G0W0@r2SCAN gives antifluorite K2S (structure from r2SCAN with the rVV10 vdW correction) a theoretical band gap of 4.37 eV.
In the lab, Zr2InC (P63/mmc) shows a = 3.34, c = 14.91 Å (MAX phase). PBE+D3 predicts that Zr2InC MAX phase (space group P63/mmc) has a lattice constant a of 3.333 Å and a lattice constant c of 14.928 Å.
Experiment gives Mg (P63/mmc) a shear modulus of 17 GPa (hcp), a Young's modulus of 44.8 GPa (298 K), a Poisson's ratio of 0.29 (isotropic), a C11 of 59.3 GPa (single crystal), a C12 of 24.9 GPa (single crystal) and a C13 of 21.7 GPa (experimental value quoted from the AIP Handbook). BLYP predicts that hcp Mg has an isotropic shear modulus of 14.2 GPa, an isotropic Young's modulus of 37.1 GPa, an isotropic Poisson's ratio of 0.303, an elastic constant C11 of 51.9 GPa, an elastic constant C12 of 22.1 GPa and an elastic constant C13 of 21.5 GPa.
As measured, ScGdO3 (Pnma) has a volume of 12.47 Å³/atom (diffraction). HSEsol gives orthorhombic ScGdO3 a volume of 12.2 Å³ per atom.
optB88-vdW gives delafossite PdCoO2 an elastic constant C33 of 530 GPa, an elastic constant C44 of 57.9 GPa and an elastic constant C66 of 97.1 GPa.
Measurements on Ti5Si3 (P63/mcm) find a volume of 15.57 Å³/atom (diffraction). LAK gives Ti5Si3 (space group P63/mcm, hexagonal) a volume of 15.6 Å³ per atom.
vdW-DF3-opt2 predicts that Nb3Se5Cl7 (space group P21/m, monoclinic) has a formation energy of -1.13 eV per atom.
When SnSe2 (P-3m1) is measured, the formation enthalpy is -124.7 kJ/mol (298 K). AM05 predicts that 1T-SnSe2 (space group P-3m1, trigonal) (remark: it relaxed far from the starting structure) has a formation energy of -0.37 eV per atom.
When W (Im-3m) is measured, a = 3.165 Å (powder, X-ray diffraction standard value). DFT (PBE) predicts that W (space group Im-3m, cubic) has a lattice constant a of 3.184 Å.
In the lab, Mo2C (Pbcn) shows a formation enthalpy of -52.3 kJ/mol (orthorhombic, 298 K). MS2 gives orthorhombic Mo2C a formation energy of -0.07 eV per atom.
In the lab, ErPO4 (I41/amd) shows a volume of 11.73 Å³/atom (diffraction). PBE0 predicts that tetragonal ErPO4 has a volume of 11.7 Å³ per atom.
B3LYP gives CuCaP2O7 (space group P21/c, monoclinic) a theoretical least direct gap of 4.08 eV.
In the lab, MoZnO4 (P-1) shows a volume of 14.27 Å³/atom (diffraction). HSE06 hybrid DFT gives alpha-MoZnO4 a volume of 14.6 Å³ per atom.
r2SCAN+rVV10 predicts that B2 CuSc has a formation energy of -0.26 eV per atom.
r2SCAN meta-GGA gives Ba2RbP5O15 (space group Pc, monoclinic) a formation energy of -2.67 eV per atom.
Experiment gives VSe2 (P-3m1) a = 3.358, c = 6.101 Å (1T polytype, 300 K, powder X-ray diffraction). vdW-DF3-opt2 gives 1T-VSe2 a lattice constant a of 3.328 Å and a lattice constant c of 6.104 Å.
As measured, K (Im-3m) has a = 5.321 Å (cI2, 298 K). revPBE+D3 predicts that bcc K has a lattice constant a of 5.213 Å.
HISS predicts that Ba3ThSe7 (space group Imm2) (on the r2SCAN+rVV10 structure) has a theoretical least direct gap of 2.13 eV.
Experiment gives CuCl2 (C2/m) a formation enthalpy of -220.1 kJ/mol (298 K). BEEF-vdW gives tolbachite (CuCl2) a formation energy of -0.64 eV per atom.
When PbTlI3 (Cmcm) is measured, the band gap is 2.17 eV (single crystal, UV-vis-IR absorption spectroscopy). G0W0@r2SCAN gives PbTlI3 (space group Cmcm, orthorhombic) (structure from r2SCAN with the rVV10 vdW correction) a theoretical band gap of 3.39 eV.
Experiment gives Co3Nb (C15, Fd-3m) a saturation moment per atom of 0.128 μB. AM05 predicts that Co3Nb (space group P63mc, hexagonal) has a magnetic moment of 0.45 μB per atom.
When Na2S2 (R-3m) is measured, the volume is 26.23 Å³/atom (diffraction). AM05 predicts that beta-Na2S2 has a volume of 22.4 Å³ per atom.
HSEsol gives Ga2CaO4 (space group Pna21, orthorhombic) a formation energy of -2.40 eV per atom.
As measured, GaAgO2 (R-3m) has a bulk modulus of 169 GPa (3-layer polytype, powder, synchrotron XRD to 9.7 GPa). r2SCAN, Reuss's bound at 300 K predicts that α-GaAgO2 (space group R-3m, rhombohedral) has a bulk modulus of 150 GPa.